compound	symmetry	case	theory	remark	result	experiment
O3SrTi	R-3, no. 148	(10-11) slab, 13.3 Å film	PBEsol	-	IP 4.87 eV	O3SrTi (cubic perovskite, Pm-3m): ionisation energy 7.5 eV ((001) face, photoelectron spectroscopy)
Mo4Rh5Zn	P4/mmm	-	PBEsol	-	bulk modulus K 270 GPa	-
SZr	P4/nmm, no. 129	lithium replacing zirconium, 25% Li	GFN1-xTB (tight binding)	-	density of states within about 0.4 eV of the Fermi energy 2.675 states/eV per atom	-
La3Li4O8Sb	I4mm, no. 107	-	PBEsol	-	average volume per atom 13.9 Å³/atom	-
CGa2La2Ru2	C2/m, no. 12	-	r2SCAN+SOC	doubtful: it includes the strain energy of another functional's geometry	enthalpy of formation -0.62 eV per atom	-
AgMg2Pt9	P4/mmm, no. 123	copper replacing magnesium, 1 in 4	r2SCAN+SOC	-	density of states within about 0.4 eV of the Fermi energy 0.778 states/eV per atom	-
O4SiZn2	P-3m1, no. 164	-	HSE12	-	calculated widest gap in the density of states around EF 4.861 eV; calculated energy gap between occupied and unoccupied states 4.861 eV	O4SiZn2 (willemite, R-3): band gap 5.4 eV
AuCa2Pt	P4/mmm, no. 123	(110) slab, 5.0 Å film	r2SCAN	-	average nearest-neighbor distance 2.860 angstrom; extent of the slab's atomic coordinates along the surface normal 2.709 angstrom; minimum interatomic distance 2.827 angstrom	-
B2MoV	Pmc21, no. 26	-	r2SCAN+SOC	-	density of states within about 0.4 eV of the Fermi energy 0.445 states/eV per atom; mixing energy relative to VB and MoB in the Pnma structure -24.63 meV atom⁻¹	-
α-O8V2Zn3	-	arsenic replacing oxygen (4-fold site), 1 in 16	HISS	doubtful	calculated widest gap in the density of states around EF 1.180 eV	undoped O8V2Zn3 (Cmce): band gap 2.96 eV (powder, UV-vis absorption edge with integrating sphere)
aragonite CCaO3	-	(001) slab, 4.0 Å film	HSE06	-	average nearest-neighbor distance 1.482 angstrom; extent of the slab's atomic coordinates along the surface normal 3.686 angstrom; minimum interatomic distance 1.273 angstrom	-
ZnBi2MnO6	R3	Hg substituting for Zn, 1 in 4	LDA	-	total spin moment per cell 12 μB; largest local spin magnetic moment μ_spin 2.569 μB	-
Ge2BiSb3Te8	Pm	sheet, 1 layer	r2SCAN+rVV10	doubtful	electron affinity (EA) 4.73 eV	-
AlN4Sc2Y	R-3m, no. 166	-	PBEsol	-	calculated energy gap between occupied and unoccupied states 0.079 eV	-
In2Te3	C2/m, no. 12	2D slab, 1 layer	HSE06+D3	-	cleavage energy Ecl 0.18 J m⁻²	-
F6IrK	R-3m, no. 166	-	r2SCAN	-	enthalpy of formation -2.13 eV per atom	-
NiSbTe	P213, no. 198	-	N12	doubtful: it includes the strain energy of another functional's geometry	enthalpy of formation -0.28 eV per atom	-
Cl2HLa	R3m, no. 160	2D slab, 3 layers	r2SCAN+D3(BJ)-ATM+SOC	doubtful	electron affinity (EA) 3.28 eV	-
Al3LaNi2	P6/mmm, no. 191	strontium replacing lanthanum, 1 in 9	TM	doubtful: it includes the strain energy of another functional's geometry	energy of substitution 1.37 eV	-
Y2CoMnO6	P21/c	(010) surface, 5.6 Å film	PBEsol	-	density of states within about 0.2 eV of the Fermi energy 0.436 states/eV per atom; spin polarization around the Fermi energy -86.33 %; largest local spin magnetic moment μ_spin 2.980 μB	-
AuGaOY4	P21/m, no. 11	neutral gallium on the yttrium site (next to 1 O), 28-atom cell, from the pure elements	GAM	doubtful: it includes the strain energy of another functional's geometry	ΔEf 1.10 eV	-
Ta4Al5	I4/mmm	-	r2SCAN	-	enthalpy of formation -0.28 eV per atom	-
2H-NbS2	-	gold replacing niobium, 1 in 8	r2SCAN+D3(BJ)	-	lattice parameter a 3.350 angstrom; c-axis lattice parameter 12.06 angstrom; average bond length at the dopant site (6 nearest neighbors) 2.561 angstrom; ΔV_atom/V_atom 1.824 %	-
La4O12Ti3	R-3, no. 148	gallium replacing titanium (site 2 of 2), 1 in 6	PBEsol	-	total spin moment per cell 0.965 μB; largest local spin magnetic moment μ_spin 0.162 μB	-